Crystal & Space group & Case & Theory & Remark & Result & observed \\
\hline
TaRaSe3 & P63/mmc, No. 194 & - & r2SCAN+rVV10 & - & plasma frequency along a 1.34 eV; plasma frequency along b 1.34 eV; plasma frequency along c 3.00 eV; highest plasma frequency of any direction 3.00 eV & - \\
Ga5Co10Mn4Cr & R-3m, No. 166 & - & r2SCAN & - & shear modulus 97 GPa; Young's modulus 249 GPa & - \\
Sc2Co3Si5 & C2/c & - & r2SCAN & - & formation energy -0.68 eV/atom & - \\
bismuth oxyselenide & I4/mmm, No. 139 & - & r2SCAN+rVV10 & - & formation energy -1.11 eV/atom & formation enthalpy -437.7 kJ/mol (298 K, temperature dependence of measured decomposition pressure) \\
In2NaAs2 & C2/m, No. 12 & - & r2SCAN+rVV10 & - & formation energy -0.33 eV/atom & - \\
Zn2CaTe3 & Cc, No. 9 & - & r2SCAN+rVV10 & - & volume 32.5 Å³/atom & - \\
SnErLi & P63mc, No. 186 & - & r2SCAN, for the best-conducting or the mean polarisation & above a zero of ε1 at 0.61 eV that is too damped to count & energy of the lowest plasmon for the best-conducting or the mean polarisation 13.55 eV & - \\
BeK2O2 & P21/c, No. 14 & (011)-oriented surface & r2SCAN & - & surface energy 0.33 J/m2 & - \\
CoHf2 & Fd-3m, No. 227 & (311)-oriented surface, without spin polarization & r2SCAN & - & surface energy 2.12 J/m2 & - \\
BeCdTe2 & I-42d, No. 122 & temperature: 300 & Boltzmann equation in PBEsol & - & mean lattice thermal conductivity at 300 K by the Boltzmann equation in PBEsol 6.81 W/(m K); lattice thermal conductivity in its worst direction at 300 K by the Boltzmann equation in PBEsol 6.06 W/(m K); ratio of the best direction's lattice thermal conductivity to the worst's at 300 K by the Boltzmann equation in PBEsol 1.19; mean width of the phonons, as a share of their frequency, at 300 K by the Boltzmann equation in PBEsol 0.77 %; share of the lattice thermal conductivity that is tunnelling between modes at 300 K by the Boltzmann equation in PBEsol 1.33 % & - \\
IrLa5S4 & I4/mmm, No. 139 & - & r2SCAN & - & density 6.51 g/cm³; energy above competing phases 15 meV/atom; cohesive energy 5.95 eV/atom; states at Fermi level 0.63 per eV per atom & - \\
SnTi3O & Cmcm, No. 63 & - & the Boltzmann equation for a metal (r2SCAN, scaled by Ziman's formula, with PBEsol's spin-orbit correction) & - & phonon-limited resistivity at 77 K by Ziman's formula in r2SCAN, with any correction for spin-orbit coupling 11.72 μΩ cm & - \\
LaMgSnH & P4/nmm & - & HSE06 with spin-orbit coupling & - & distance between the Fermi level and the nearest Weyl or Dirac point by HSE06 0.01 eV; separation of the Weyl points nearest the Fermi level by HSE06 0.00 Å⁻¹; least gap on a sphere around the nearest Weyl or Dirac point by HSE06 0.028 eV; log10 of the conduction electrons per cm³ at 300 K by HSE06 19.9 & - \\
AgCNO & Cmcm & - & rev-vdW-DF2 & - & formation energy 0.35 eV/atom & - \\
Ru2Y7Te2 & Imm2, No. 44 & - & HSE06 & - & density 6.08 g/cm³; energy above competing phases 2 meV/atom & - \\
SnGaNi & F-43m, No. 216 & (331)-oriented surface, without spin polarization & r2SCAN & - & surface energy 1.07 J/m2 & - \\